Formula  Symmetry  Case  Theory  Remark  Result  expt.
NbCuTe2 (niobium copper telluride)  P21/m, monoclinic  (001) surface, d_slab = 13.8 Å  MS-B86bl  -  mean density of states in a window of roughly ±0.2 eV centred on E_F 0.290 states/eV per atom  -
Nb4NiInC2 (niobium nickel indium carbide)  P-6m2, hexagonal  Ni-site Fe, 1 out of 4  DFT-r2SCAN  -  mean density of states in a window of roughly ±0.4 eV centred on E_F 0.489 states/eV per atom; DOS spin polarization near E_F -3.93 %; maximum local spin moment 2.508 Bohr magnetons  -
BeO  P63/m  (0001) surface, 5.5 Å film  PET-OMAD-S (machine-learned potential)  -  surface energy γ 1.28 J/m²  -
hcp Ni  P63/mmc  (10-11) surface, 5.6 Å film  vdW-DF2  -  net magnetic moment μ 0.70 μB per atom  -
PbGeTeO6  P312  -  DFT-HSE06  -  a 5.090 Å; lattice parameter c 5.511 Å; ρ 6.760 g/cm3; average nearest-neighbor distance 1.979 Å; minimum interatomic distance 1.902 Å  a = 5.089, c = 5.449 Å (powder, X-ray diffraction)
Ba2ZnAsSb  P21/m  (010) surface, 11.5 Å film  HISS  -  EA 2.66 eV  -
vanadium(IV) oxide  Cmcm, orthorhombic  -  DFT-r2SCAN  -  net magnetic moment μ 0.33 μB per atom  -
BaRh2B2 (barium rhodium boride)  I4/mmm, tetragonal  (101) surface, d_slab = 7.3 Å  DFT-HSE06  doubtful  mean density of states in a window of roughly ±0.2 eV centred on E_F 0.274 states/eV per atom  -